Calculated properties

Crystal; Space group; System; Method; Remark; Result; experiment
Sb2Se2BrCl; Cm, No. 8; -; LDA; -; conduction-band effective mass 0.38 m_0; -
Sn2Na4Se3STe2; P1, No. 1; -; r²SCAN; -; cell volume per atom 34.0 Å³ per atom; -
In5Al3Ni4; P-43m, No. 215; -; r²SCAN; doubtful; DOS within ~0.4 eV of E_F 0.391 states/eV per atom; -
HgNa2SiS4; I-42m, No. 121; uniaxial [110] strain of -1.5%; HSE06; -; cell volume per atom 24.2 Å³ per atom; -
GaAl4Sb3As2; R3m; -; LAK; doubtful: it includes the strain energy of another functional's geometry; formation enthalpy -0.31 eV atom⁻¹; -
Mg2EuAs2; P-3m1; -1% biaxial strain in the (0001) plane; CHGNet 0.3.0 (machine-learned potential); -; cell volume per atom 24.5 Å³ per atom; -
LiBGeO4; I-4; -; MACE-MPA-0+D3(BJ) (machine-learned potential); -; cell volume per atom 10.2 Å³ per atom; volume 9.99 Å³/atom (diffraction)
GaRhRuHf; F-43m, No. 216; (001) in-plane biaxial strain of +4.5%, no out-of-plane cell relaxation; PBEsol; without LO-TO splitting; ω_max(Γ) 193 1/cm; -
Ba2STe; R-3m, No. 166; -; PET-OMAD-S (machine-learned potential); -; cell volume per atom 36.5 Å³ per atom; -
Nb4TaN5; P-6m2, No. 187; -; LDA (VWN); -; DOS within ~0.2 eV of E_F 0.114 states/eV per atom; -
CuMo5; Cmmm; on the lattice of TiMo5; PET-OMat-S (machine-learned potential); without LO-TO splitting; ω_max(Γ) 222 1/cm; -
InLi2AsS4; I-42m, No. 121; -; PET-MAD-S 1.6 (machine-learned potential); -; formation enthalpy -0.74 eV atom⁻¹; -
Ga4ScN5; I-4m2, No. 119; -; MS0; -; conduction-band effective mass 0.20 m_0; -
Sc2S2Se; Immm; -; PET-MAD-S 1.6 (machine-learned potential); without LO-TO splitting; ω_max(Γ) 320 1/cm; -
Ni2TiSi2; I4/mmm, No. 139; -; HSE06; -; lowest q = 0 optical phonon frequency ν_opt (minus sign if imaginary) 150.5 1/cm; -
MgSrO2; P4/mmm, No. 123; -; HSE06; -; formation enthalpy -2.39 eV atom⁻¹; -